Simulation summary

cubic NdMgNi4H7 [F-43m] by r²SCAN → N(EF) 0.35 per eV per atom
tetragonal ZrRh4Zn3 [P4/mmm] by r²SCAN → PDOS(EF) of zirconium 4d orbitals per eV per atom of Zr 0.27, PDOS(EF) of rhodium 4d orbitals per eV per atom of Rh 0.43, PDOS(EF) of zinc 3d orbitals per eV per atom of Zn 0.011
monoclinic LiTlSnF4 [P2_1/m] by r²SCAN → dNN(Li–F) 1.81 Å, dNN(Sn–F) 2.06 Å, dNN(Tl–F) 2.74 Å
C6H18Cl2N18NiO4 [P3] by r²SCAN+rVV10 → occupation n_3d per Ni atom 8.3, occupied Ni 3d band center relative to the valence band maximum -1.48 eV, occupation n_2p per C atom 2.2, occupied C 2p band center relative to the valence band maximum -6.35 eV, occupation n_2p per O atom 4.7, occupied O 2p band center relative to the valence band maximum -4.20 eV
orthorhombic lanthanum phosphate [Cmcm] by r²SCAN → E_f -3.3 eV atom⁻¹ [experimental value: LaPO4 (P21/c): formation enthalpy -1994 kJ/mol, or -3.445 eV/atom (powder, 298 K, oxide melt solution calorimetry)]
NiPt3O6 [Cmmm] by r²SCAN+U → net magnetization 0.0 Bohr magnetons per atom
V7Sn [I4/mmm] by r²SCAN → dNN(V–V) 2.56 Å, dNN(V–Sn) 2.76 Å
orthorhombic CoRuP [Pnma] by r²SCAN → ωp 2.85 eV, Fermi velocity vF (rms) 2.65 ×10⁵ m/s, ρ·λ 19.9 ×10⁻¹⁶ Ω m², ħω_p,min 2.56 eV, highest plasma frequency ωp in any direction 3.17 eV, electrical resistivity times electron mean free path (ρ·λ) for transport along the best axis 17.2 ×10⁻¹⁶ Ω m²
monoclinic C10H8O8Zn [C2/c] by r²SCAN+rVV10 → elastic constant C11 32.7 GPa, elastic constant C12 13.5 GPa, elastic constant C13 12.8 GPa, elastic constant C22 46.4 GPa, elastic constant C23 22.1 GPa, elastic constant C33 34.9 GPa
cubic Cs2AgPuCl6 [Fm-3m] by r²SCAN+U → net magnetization 0.5 Bohr magnetons per atom
orthorhombic Ce2YTiN5 [Cmc2_1] by r²SCAN → r2SCAN gap without SOC 1.30 eV
monoclinic YbCoB5O10 [P2_1/c] by r²SCAN+U → electron DOS mass mde 25 m_e, effective conduction band density of states (300 K) 3e+21 cm^-3, energy offset of the next same-spin conduction band 0.00 eV, hole eff. mass 39 m_e, mh* (DOS) 15 m_e, NV (300 K) 1.4e+21 cm^-3
tetragonal Ba9Mg4N [I4/m] by r²SCAN → mean atomic volume 46 Å^3/atom
monoclinic Sc2CuAs [P2_1/m] by r²SCAN → E_f -0.8 eV atom⁻¹
monoclinic Nb6CoRu5 [C2/m] by r²SCAN → ρ × λ (worst axis) 18.6 ×10⁻¹⁶ Ω m², degree of transport spin polarisation -9 %
tetragonal HgGeSb2 [I-42d] by r²SCAN+rVV10 → C_abs/V of a small sphere in water (400–700 nm) 11 μm²/μm³, C_abs/V of a small sphere in water (700–1350 nm) 4.9 μm²/μm³
tetragonal KNaWO2F4 [P4/nmm] by r²SCAN shifted to the HSE06 gap → refractive index in the long-wavelength limit 1.61, electronic dielectric constant 2.58, index of refraction at 589 nm 1.63, optical anisotropy Δn in the long-wavelength limit 0.336, refractive-index anisotropy at 589 nm 0.374, Vd 32
tetragonal Tb2Ni2In [P4/mbm] by r²SCAN → shear modulus G 39.4 GPa, elastic modulus (E) 103 GPa, Poisson's ratio ν 0.31, calculated density 9.23 g/cm³, incompressibility K 88.1 GPa, universal elastic anisotropy (AU) 0.41
Am4NiCu3 [Pm] by r²SCAN → ωp 2.95 eV, Fermi velocity vF (rms) 3.12 ×10⁵ m/s, ρ·λ 20.6 ×10⁻¹⁶ Ω m², ħω_p,min 2.64 eV, highest plasma frequency ωp in any direction 3.25 eV, electrical resistivity times electron mean free path (ρ·λ) for transport along the best axis 17.3 ×10⁻¹⁶ Ω m²
KNpF4 [Cmmm] by r²SCAN → formation energy relative to the convex hull 0.0 meV/atom, cohesive energy of the solid 5.24 eV atom⁻¹, calculated density 5.81 g/cm³, spin-orbit-corrected formation energy per atom -3.745 eV atom⁻¹
monoclinic Al2GeBr8 [C2/m] by r²SCAN+rVV10 → electron band mass 2.00 m_e
rhombohedral Ba3CaRuO6 [R-3c] by r²SCAN → average partial charge on barium by Bader partitioning 1.53 e, average partial charge on calcium by Bader partitioning 1.51 e, average partial charge on ruthenium by Bader partitioning 1.72 e, average partial charge on oxygen by Bader partitioning -1.30 e
K2Be(SeO4)2·2H2O [P21/c] by r²SCAN → formation energy relative to the convex hull 0.0 meV/atom, cohesive energy of the solid 3.92 eV atom⁻¹, calculated density 2.69 g/cm³
monoclinic Rb2Pm2US6 [C2/m] by r²SCAN+rVV10 → electron DOS mass mde 12 m_e, effective conduction band density of states (300 K) 1e+21 cm^-3, energy offset of the next same-spin conduction band 0.19 eV, mh* (DOS) 22 m_e, NV (300 K) 2.5e+21 cm^-3, separation of the two highest valence bands in the VBM spin channel 0.00 eV
Sr6In2N [Fm-3m] by r²SCAN → occupation n_5s per In atom 1.7, occupied In 5s band center relative to the Fermi level -4.86 eV, occupation n_5p per In atom 3.4, occupied In 5p band center relative to the Fermi level -0.72 eV, occupation n_2p per N atom 4.9, occupied N 2p band center relative to the Fermi level -2.36 eV
Mg2Ni12P7 [P-3] by r²SCAN → bandwidth of hyperbolic dispersion 0.00 eV, average interband contribution to Im(ε) in the 800–2500 nm range 37
double perovskite Ba2SmSbO6 by HSE (remark: 4f levels left out) → theoretical smallest valence-to-conduction band separation at the same k-point 5.71 eV, theoretical band gap in the presence of spin-orbit coupling 5.70 eV, theoretical SOC-corrected minimum direct gap 5.70 eV
rhombohedral BaZrSb2 [R-3m] by r²SCAN+rVV10 → ρ × λ (worst axis) 74.3 ×10⁻¹⁶ Ω m²
tetragonal SrHfIr2Al [I-4m2] by r²SCAN → elastic constant C11 163 GPa, elastic constant C12 96.5 GPa, elastic constant C13 102 GPa, elastic constant C33 188 GPa, elastic constant C44 36.7 GPa, elastic constant C66 64.5 GPa
triclinic C9H16ClNO5 [P-1] by r²SCAN + SOC → r2SCAN band gap with spin-orbit coupling 3.94 eV
tetragonal Ni7As2Te [I4/mmm] by r²SCAN → occupation n_3d per Ni atom 8.9, occupied Ni 3d band center relative to the Fermi level -2.05 eV, occupation n_4s per As atom 1.6, occupied As 4s band center relative to the Fermi level -12.96 eV, occupation n_4p per As atom 3.9, occupied As 4p band center relative to the Fermi level -5.37 eV
hexagonal YPd2 [P6/mmm] by r²SCAN → C_abs/V of a small sphere in water (400–700 nm) 13 μm²/μm³, C_abs/V of a small sphere in water (700–1350 nm) 6.4 μm²/μm³